Simulation summary

| Formula | Symmetry | Theory | Remark | Result | experimental value |
|---|---|---|---|---|---|
| Ni2ScSbO6 | R3, #146 | r2SCAN meta-GGA | - | largest atomic magnetic moment 1.61 μB; μ_0M 0.00 T; energy by which FM order is favored over the best competing order -26 meV per magnetic atom | ordered moment 1.72 μB (for Ni, 4 K, neutron powder diffraction) |
| Co5Rh4 | I4/mmm, #139 | r2SCAN meta-GGA | - | largest atomic magnetic moment 2.18 μB; μ_0M 1.438 T; modulus of the electron spin polarization P(E_F) 51 %; energy by which FM order is favored over the best competing order 130 meV per magnetic atom | - |
| Tm2Co2Al | Immm | r2SCAN meta-GGA | 4f moments left out | largest atomic magnetic moment 1.07 μB; μ_0M 0.00 T; modulus of the electron spin polarization P(E_F) 0.00 %; energy by which FM order is favored over the best competing order -15 meV per magnetic atom | - |
| V2MnSi6 | C222, #21 | r2SCAN meta-GGA | - | largest atomic magnetic moment 1.18 μB; μ_0M 0.10 T; modulus of the electron spin polarization P(E_F) 83 %; energy by which FM order is favored over the best competing order 19 meV per magnetic atom | - |
| Y3Co | Pnma, #62 | r2SCAN meta-GGA | - | largest atomic magnetic moment 0.99 μB; μ_0M 0.00 T; modulus of the electron spin polarization P(E_F) 0.00 %; energy by which FM order is favored over the best competing order -19 meV per magnetic atom | - |
| Pu6In2C | Fm-3m, #225 | r2SCAN meta-GGA | - | largest atomic magnetic moment 4.59 μB; μ_0M 1.77 T; modulus of the electron spin polarization P(E_F) 69 %; energy by which FM order is favored over the best competing order 130 meV per magnetic atom | - |
| YFe2Si2 | I4/mmm, #139 | r2SCAN meta-GGA | - | largest atomic magnetic moment 2.60 μB; μ_0M 0.75 T; modulus of the electron spin polarization P(E_F) 14 %; energy by which FM order is favored over the best competing order 37 meV per magnetic atom | - |
| FeCo2Ge3 | Cmmm, #65 | r2SCAN meta-GGA | - | largest atomic magnetic moment 2.59 μB; μ_0M 0.00 T; modulus of the electron spin polarization P(E_F) 0.00 %; energy by which FM order is favored over the best competing order -16 meV per magnetic atom | - |
| LaMnSi2 | Cmcm, #63 | r2SCAN meta-GGA | - | largest atomic magnetic moment 3.50 μB; μ_0M 0.00 T; modulus of the electron spin polarization P(E_F) 0.00 %; energy by which FM order is favored over the best competing order -81 meV per magnetic atom | ordered moment 2.07 μB (TbFeSi2 type, for Mn, neutron diffraction), saturation moment per atom 0.45 μB (powder, 4.2 K, magnetisation extrapolated to infinite field) |
| YFe4Si2 | Pnnm | r2SCAN meta-GGA | - | largest atomic magnetic moment 2.58 μB; μ_0M 1.072 T; modulus of the electron spin polarization P(E_F) 24 %; energy by which FM order is favored over the best competing order 8 meV per magnetic atom | - |
| NiVTe2 | Pmna, #53 | r2SCAN meta-GGA | - | largest atomic magnetic moment 1.77 μB; μ_0M 0.00 T; modulus of the electron spin polarization P(E_F) 0.00 %; energy by which FM order is favored over the best competing order -47 meV per magnetic atom | - |
| LuZr | P-6m2, #187 | r2SCAN meta-GGA | - | largest atomic magnetic moment 0.03 μB; μ_0M 0.02 T; modulus of the electron spin polarization P(E_F) 9 % | - |
| Ti5Nb | Cm, #8 | r2SCAN meta-GGA | - | largest atomic magnetic moment 0.46 μB; μ_0M 0.00 T; modulus of the electron spin polarization P(E_F) 0.00 % | - |
| LiCo3Ga4 | Pmmm, #47 | r2SCAN meta-GGA | - | largest atomic magnetic moment 1.01 μB; μ_0M 0.00 T; modulus of the electron spin polarization P(E_F) 0.00 %; energy by which FM order is favored over the best competing order -5 meV per magnetic atom | - |
| ZrFe6Ga6 | Immm, #71 | r2SCAN meta-GGA | - | largest atomic magnetic moment 2.56 μB; μ_0M 0.90 T; modulus of the electron spin polarization P(E_F) 42 %; energy by which FM order is favored over the best competing order 25 meV per magnetic atom | - |
| MgWRh2 | Fm-3m, #225 | r2SCAN meta-GGA | - | largest atomic magnetic moment 0.46 μB; μ_0M 0.27 T; modulus of the electron spin polarization P(E_F) 28 %; energy by which FM order is favored over the best competing order 5 meV per magnetic atom | - |
| ScTiAs | P4/nmm, #129 | r2SCAN meta-GGA | the magnetic order is undecided | largest atomic magnetic moment 0.41 μB; μ_0M 0.00 T; modulus of the electron spin polarization P(E_F) 0.00 %; energy by which FM order is favored over the best competing order -2 meV per magnetic atom | - |
| Mn3Fe3Ga2 | P-4m2 | r2SCAN meta-GGA | - | largest atomic magnetic moment 3.55 μB; μ_0M 0.82 T; modulus of the electron spin polarization P(E_F) 32 %; energy by which FM order is favored over the best competing order -39 meV per magnetic atom | - |
| Y4CoSe3 | P2/c | r2SCAN meta-GGA | - | largest atomic magnetic moment 0.91 μB; μ_0M 0.00 T; energy by which FM order is favored over the best competing order -155 meV per magnetic atom | - |
| Ni2MnTe3 | P63/mmc, #194 | r2SCAN meta-GGA | - | largest atomic magnetic moment 4.22 μB; μ_0M 0.00 T; modulus of the electron spin polarization P(E_F) 0.00 %; energy by which FM order is favored over the best competing order -44 meV per magnetic atom | - |
| Fe4Co5 | I4/mmm, #139 | r2SCAN meta-GGA | - | largest atomic magnetic moment 2.96 μB; μ_0M 2.36 T; modulus of the electron spin polarization P(E_F) 58 %; energy by which FM order is favored over the best competing order 225 meV per magnetic atom | - |
| NaUN2 | R-3m, #166 | r2SCAN meta-GGA | - | largest atomic magnetic moment 0.94 μB; μ_0M 0.00 T; energy by which FM order is favored over the best competing order -10 meV per magnetic atom | - |
| KOs2O6 | Fd-3m | r2SCAN meta-GGA | - | largest atomic magnetic moment 0.66 μB; μ_0M 0.00 T; modulus of the electron spin polarization P(E_F) 0.00 %; energy by which FM order is favored over the best competing order -57 meV per magnetic atom | - |
| ZrVGe | I4/mmm, #139 | r2SCAN meta-GGA | - | largest atomic magnetic moment 1.26 μB; μ_0M 0.00 T; modulus of the electron spin polarization P(E_F) 0.00 %; energy by which FM order is favored over the best competing order -48 meV per magnetic atom | - |
| Heusler Fe2VSi | - | r2SCAN meta-GGA | - | largest atomic magnetic moment 1.45 μB; μ_0M 0.00 T; modulus of the electron spin polarization P(E_F) 0.00 % | - |